Simulation summary

We ran r²SCAN+rVV10 on Mn₃(PO₄)₂ in P2₁/c and found that its atomic volume is 11.8 Å³ per atom. In experiments on it, the volume is 12.00 Å³/atom (diffraction). When a lithium interstitial (Liᵢ) in Sc₄Hf₃O₁₂ in P1̄ is calculated with the study of a defect (r²SCAN, against HSE06's band edges, with one trapped carrier's self-interaction removed), the E_f(defect) at EF = (EV + EC)/2 for the most favorable chemical potentials is -0.90 eV and the ΔEf of the interstitial (EF at mid-gap, μ of the pure element) is -1.41 eV. We ran r2SCAN on Rh2Si in Pnma and found that its B0 is 242 GPa. We ran r2SCAN on the (12-32) surface of ScZrMnCo3 in R3m and found that its specific surface energy is 2.15 J/m². We ran r²SCAN, against HSE06's band edges on a cobalt interstitial (Coᵢ) in A-La₂O₃ and found that its donor depth below Ec is 1.00 eV, its acceptor level above the VBM is 4.29 eV and its deepest defect transition level, from the nearer of the VBM and CBM is 2.21 eV. We ran the study of a molecule's splitting in DFT (r²SCAN, on a path from the gas that only a learned potential relaxed) on Ta₁₁Ga₄(101̄) surface in P2/m (remark: on the Ta3Ga side of (10−1)) and found that its r2SCAN activation energy for H₂ dissociation from the gas phase is 0 eV. When CeB₁₂ in Fm3̄m is calculated with r2SCAN, the B0 is 226 GPa. We ran r²SCAN+rVV10, against HSE06's band edges on iron substituting for silicon (FeSi) in SiSe₂ in P2₁/c and found that its donor depth below Ec is 2.95 eV, its acceptor level above the VBM is 1.22 eV, its deepest defect transition level, from the nearer of the VBM and CBM is 1.22 eV, its defect-related photoluminescence (PL) peak energy is 1.72 eV and its classical barrier for nonradiative carrier capture is 2.41 eV. We ran r2SCAN on Mn₂Pd₆Cu(301) surface in P4₂/mnm and found that its specific surface energy is 1.53 J/m². When K₂CaH₄ in I4/mmm is calculated with r2SCAN, the calculated band gap is 3.87 eV. We ran r²SCAN+rVV10 on B2 HfRu and found that its net spin moment is 0.00 μB per atom. When PmNiGa3 in I4mm is calculated with r2SCAN, the G is 50 GPa and the modulus of elasticity is 129 GPa. When Sc₃CO₂(010) surface in Immm is calculated with r2SCAN, the work function is 1.65 eV. We ran r2SCAN on Co3GaN in Pm-3m and found that its B0 is 230 GPa. We ran r2SCAN on Ca₂Pd₃Al in R3̄m and found that its G is 37 GPa and its modulus of elasticity is 99 GPa. We ran r2SCAN on HfPd₂ in I4/mmm and found that its calculated band gap is 0.00 eV. When Ag₁₆Sn₇TaTe₈S₁₆(100) surface in P1 is calculated with r²SCAN+rVV10, the specific surface energy is 0.40 J/m². We ran HSEsol on zinc-blende HgSe in F4̄3m and found that its formation energy from the elements is -0.32 eV per atom. Measurements on it find a formation enthalpy of -43.3 kJ/mol. When Y₃Cu₉Al₂(123) surface in Immm is calculated with r2SCAN, the work function is 3.79 eV. When Ag₂CdSiO₄ in I4̄ is calculated with HSE06, the HSE06 Fermi surface complexity factor for electrons is 1, the smallest principal electron effective mass (HSE06) is 0.35 m₀, the HSE06 electron effective mass along the heaviest direction is 0.36 m₀, the assured Fermi surface complexity factor for electrons from HSE06 is 1 and the assured DOS mass md* for electrons from HSE06 is 0.35 m₀. We ran a search for surface states (r²SCAN) on PtGeSe in Pca2₁ and found that its calculated extension of empty surface states into the gap from the conduction band edge is 0.00 eV, its calculated extent of occupied surface states into the band gap is 0.18 eV and its calculated portion of the bandgap spanned by surface states is 0.18 eV. We ran PBEsol on Hf₅Zr₂N₂ in C2/m and found that its net spin moment is 0.00 μB per atom. We ran HSE06 on BaCa2Cl6 in P-31m and found that its calculated direct gap Eg^dir is 7.03 eV. We ran r²SCAN+rVV10 on Y₃Pt₄Ga₇(201̄) surface in C2/m and found that its work function is 4.28 eV. When YAu₄Si₂(010) surface in Cmmm is calculated with r2SCAN, the r2SCAN-calculated energy of nondissociative adsorption of N₂ is -0.12 eV. When Pd₂S₃ in Cmcm is calculated with r²SCAN+rVV10, the B0 is 38 GPa. We ran PBEsol on Co₇Pt in Fm3̄m and found that its site magnetic moment (max.) is 1.82 μ_B, its spontaneous magnetization is 1.56 T, its abs((N_↑ − N_↓)/(N_↑ + N_↓)) at EF is 73 % and its E(lowest non-FM order) − E(FM) is 88 meV per magnetic atom. When the (010) surface of TiW in Cmmm is calculated with the study of adsorption in HSE06+D4 (starting from r²SCAN's structures), the adsorption energy ΔE_H calculated with HSE06+D4 is -1.28 eV. We ran r2SCAN on the (001) surface of CoIr2 in Immm and found that its work function is 4.67 eV. When Au(NO₂)(NO₃)₄ in P2₁/c (start: r²SCAN) is calculated with G₀W₀@r²SCAN, the lowest direct r2SCAN+G0W0 bandgap is 5.28 eV and the energy of the minimum direct gap above Eg in r²SCAN-based G₀W₀ is 0.02 eV. We ran HSE06 on AuPO₄ in C2/c and found that its calculated direct gap Eg^dir is 3.66 eV and its calculated SOC-corrected band gap is 3.72 eV. When YPdGa2 in Cmcm is calculated with r²SCAN+rVV10, the net spin moment is 0.00 μB per atom.